Calculated properties

With SCAN+rVV10, we obtain for YGeTaO6 (#163) a cell volume per atom of 12.0 Å³ per atom.
With r²SCAN, we obtain for V4MoGe3 (I4/mcm) a cell volume per atom of 14.0 Å³ per atom.
Calculations on C52H46O4 (P-1) (at 4 GPa) with PET-MAD-S 1.6+D3(BJ) (machine-learned potential) yield a cell volume per atom of 7.7 Å³ per atom. Experiment gives C52H46O4 (P-1) at ambient pressure a volume of 9.51 Å³/atom (100 K, diffraction).
Calculations on Mg2Pt9Au (#123) with rev-vdW-DF2 yield a cell volume per atom of 15.5 Å³ per atom.
With GGA-PBEsol, we obtain for Lu5Se4S (#139) (-2% biaxial strain in the (001) plane) a cell volume per atom of 20.4 Å³ per atom.
With r2SCAN-L, we obtain for Ca3HgO (#221) a cell volume per atom of 22.4 Å³ per atom.
With GFN1-xTB (tight binding), we obtain for Ga2AlAs3 (Cmc21) a cell volume per atom of 23.2 Å³ per atom.
Calculations on Ta4Ni (#87) with GGA-PBEsol yield a cell volume per atom of 16.4 Å³ per atom.
Calculations on RhNiCu3Al5 (#99) (-2% biaxial strain in the (100) plane) with HSE06 yield a cell volume per atom of 12.8 Å³ per atom.
Calculations on NaBaCdSb (P4/nmm) with GGA-PBEsol yield a cell volume per atom of 31.4 Å³ per atom.
Calculations on C7H11NO5 (P-1) (-2% uniaxial strain along [010]) with SevenNet-l3i5+D3(BJ) (machine-learned potential) yield a cell volume per atom of 8.4 Å³ per atom. Experiment gives unstrained C7H11NO5 (P-1) a volume of 9.05 Å³/atom (295 K, diffraction).
With GFN1-xTB (tight binding), we obtain for NbWSe5 (#11) (+0.8% biaxial strain in the (100) plane) a cell volume per atom of 18.6 Å³ per atom.
Calculations on ScGeTe4 (Cmc21) (at 3 GPa) with rev-vdW-DF2 yield a cell volume per atom of 26.8 Å³ per atom.
With HSE06+D3, we obtain for C4H4FN3O (#14) (at 4 GPa) a cell volume per atom of 8.0 Å³ per atom. As measured, C4H4FN3O (P21/c) at ambient pressure has a volume of 9.46 Å³/atom (150 K, diffraction).
With GGA-PBEsol, we obtain for PbZnTe2 (#123) a cell volume per atom of 28.3 Å³ per atom.
Calculations on VCrGaC (#156) (P3m1 order with 17% unlike pairs) with MACE-MPA-0 (machine-learned potential) yield a cell volume per atom of 11.6 Å³ per atom.
Calculations on Ta5Se4 (I4/m) with GGA-PBEsol yield a cell volume per atom of 18.1 Å³ per atom.
Calculations on CdPb4S5 (#139) (-2% uniaxial strain along [100]) with PET-OMAD-S (machine-learned potential) yield a cell volume per atom of 24.6 Å³ per atom.
With r²SCAN, we obtain for TaNi (#51) a cell volume per atom of 14.0 Å³ per atom.
Calculations on carbon disulfide (#194) with r2SCAN+rVV10 yield a cell volume per atom of 13.8 Å³ per atom.
Calculations on Pt3SSe3Te2 (#8) (+2% biaxial strain in the (001) plane) with GGA-PBEsol yield a cell volume per atom of 21.3 Å³ per atom.
Calculations on Ti2WCu6 (P6/mmm) (at 4.5 GPa) with SCAN+rVV10 yield a cell volume per atom of 12.3 Å³ per atom.
Calculations on Ga3Al5As8 (#8) (+0.75% uniaxial strain along [001]) with GGA-PBEsol yield a cell volume per atom of 22.9 Å³ per atom.
Calculations on BaCu2Si (#194) with GGA-PBEsol yield a cell volume per atom of 20.7 Å³ per atom.
With revTPSS, we obtain for Sr3Ta2HfO9 (#164) a cell volume per atom of 13.5 Å³ per atom.
With GGA-PBEsol, we obtain for Nb5Ni2 (#139) (at 16 GPa) a cell volume per atom of 14.5 Å³ per atom.
With HSE06+D3, we obtain for N (C2221) (at 1.5 GPa) a cell volume per atom of 17.4 Å³ per atom.
With GGA-PBEsol, we obtain for Zr6RuRh (#139) (-3.6% biaxial strain in the (001) plane) a cell volume per atom of 19.0 Å³ per atom.
Calculations on NaCuI6 (#2) with PBEsol+U (remark: doubtful: it relaxed to a cell whose proportions differ from the given one's by over 8%) yield a cell volume per atom of 38.7 Å³ per atom.
With MS-B86bl, we obtain for Mg2CuGaSe4 (#82) (at 6 GPa) a cell volume per atom of 22.4 Å³ per atom.
Calculations on Co2Pt2Cu3 (#107) with GGA-PBEsol yield a cell volume per atom of 12.3 Å³ per atom.
Calculations on InBi3STe5 (#8) with r2SCAN+rVV10 yield a cell volume per atom of 33.9 Å³ per atom.